Calculated properties

Q: What does PET-OMat-S (machine-learned potential) give for orthorhombic Hf2SnGeO8 in Cmm2?
A: The G_Hill is 97.38 GPa, the Hill-averaged Young's modulus is 250.8 GPa, the Poisson's ratio from the Hill-averaged bulk and shear moduli is 0.288, the longitudinal sound velocity vl (polycrystalline) is 6.454 km s⁻¹, the transverse elastic wave velocity in the polycrystal is 3.524 km s⁻¹ and the ΘD (elastic) is 512.0 K.

Q: What does MACE-MPA-0+D3(BJ) (machine-learned potential) give for orthorhombic BaCaZnAs2 in Cmc21?
A: The G_Hill is 29.57 GPa, the Hill-averaged Young's modulus is 74.61 GPa, the frequency of the highest optical mode at Γ in the computed cell is 247.0 cm⁻¹, the Poisson's ratio from the Hill-averaged bulk and shear moduli is 0.262, the longitudinal sound velocity vl (polycrystalline) is 4.281 km s⁻¹ and the transverse elastic wave velocity in the polycrystal is 2.433 km s⁻¹.

Q: What does PET-OMAD-S (machine-learned potential) give for monoclinic InGa3BNP4 in Cm?
A: The G_Hill is 53.13 GPa, the Hill-averaged Young's modulus is 134.3 GPa, the frequency of the highest optical mode at Γ in the computed cell is 861.7 cm⁻¹, the ΔE_mix vs. Cm Ga4BNP4 and Cm In4BNP4 is 13.83 meV per atom, the Poisson's ratio from the Hill-averaged bulk and shear moduli is 0.264 and the longitudinal sound velocity vl (polycrystalline) is 6.011 km s⁻¹.

Q: What does PET-OMat-S (machine-learned potential) give for cubic Co2MnIn in Fm-3m?
A: The G_Hill is 61.31 GPa, the Hill-averaged Young's modulus is 160.8 GPa, the C11 is 186.6 GPa, the C12 is 120.0 GPa, the C44 is 92.14 GPa and the Poisson's ratio from the Hill-averaged bulk and shear moduli is 0.311.

Task: estimate the PET-MAD-S 1.6 (machine-learned potential) result for TaNb5C3 in R3.
Answer: G_Hill 68.48 GPa, Hill-averaged Young's modulus 185.3 GPa, C11 360.0 GPa, C12 122.4 GPa, C13 141.1 GPa and C33 359.7 GPa

Q: What does MACE-MPA-0 (machine-learned potential) give for tetragonal Ga5SbAs4 in I-4?
A: The G_Hill is 29.15 GPa, the Hill-averaged Young's modulus is 74.57 GPa, the C11 is 87.84 GPa, the C12 is 36.04 GPa, the C13 is 45.35 GPa and the C33 is 77.15 GPa.

Task: estimate the DFT (PBEsol) result for trigonal In2Al2PBi3 in P3m1.
Answer: G_Hill 19.14 GPa, Hill-averaged Young's modulus 50.19 GPa, C11 70.49 GPa, C12 34.38 GPa, C13 25.00 GPa and C33 89.82 GPa

Q: What does DFT (PBEsol) give for monoclinic K4PdPtS4 in Cm?
A: The G_Hill is 15.13 GPa, the Hill-averaged Young's modulus is 39.95 GPa, the frequency of the highest optical mode at Γ in the computed cell is 352.2 cm⁻¹, the ΔE_mix vs. Cmc21 K2PtS2 and Cmc21 K2PdS2 is 0.024 meV per atom, the Poisson's ratio from the Hill-averaged bulk and shear moduli is 0.320 and the longitudinal sound velocity vl (polycrystalline) is 3.782 km s⁻¹.

Q: What does DFT (PBEsol) give for cubic gallium(III) nitride?
A: The G_Hill is 106.4 GPa, the Hill-averaged Young's modulus is 268.5 GPa, the C11 is 270.3 GPa, the C12 is 147.0 GPa, the C44 is 153.3 GPa and the Poisson's ratio from the Hill-averaged bulk and shear moduli is 0.262.
Experiment gives it a C11 of 285 GPa (4.7 K, picosecond acoustics). Experiment gives GaN (F-43m) a Young's modulus of 293 GPa (film, Berkovich nanoindentation), a C12 of 149 GPa (film, 515 nm, 295 K, surface Brillouin scattering) and a C44 of 157.7 GPa (film, 515 nm, 295 K, surface Brillouin scattering). Experiment gives GaN (P63mc) a Poisson's ratio of 0.255 (isotropic average of measured elastic constants). Experiment gives GaN (hexagonal, P63mc) a shear modulus of 121 GPa (Voigt average of measured single-crystal stiffnesses).

Q: What does DFT (PBEsol) give for K2TlInCl8 in I-4?
A: The G_Hill is 5.22 GPa, the Hill-averaged Young's modulus is 13.77 GPa, the frequency of the highest optical mode at Γ in the computed cell is 308.6 cm⁻¹, the ΔE_mix vs. I41/a KTlCl4 and I41/a KInCl4 is 0.230 meV per atom, the Poisson's ratio from the Hill-averaged bulk and shear moduli is 0.319 and the longitudinal sound velocity vl (polycrystalline) is 2.498 km s⁻¹.

Task: estimate the PET-OMAD-S (machine-learned potential) result for cubic SrMgIn2 in Fm-3m.
Answer: G_Hill 12.18 GPa, Hill-averaged Young's modulus 32.80 GPa, C11 45.85 GPa, C12 30.67 GPa, C44 16.72 GPa and Poisson's ratio from the Hill-averaged bulk and shear moduli 0.347

Q: What does PET-OMat-S+D3(BJ) (machine-learned potential) give for orthorhombic K2Ca2IBr5 in Amm2?
A: The G_Hill is 7.40 GPa, the Hill-averaged Young's modulus is 19.77 GPa, the frequency of the highest optical mode at Γ in the computed cell is 215.6 cm⁻¹, the ΔE_mix vs. Cmcm KCaBr3 and Cmcm KCaI3 is 7.828 meV per atom, the Poisson's ratio from the Hill-averaged bulk and shear moduli is 0.335 and the longitudinal sound velocity vl (polycrystalline) is 2.938 km s⁻¹.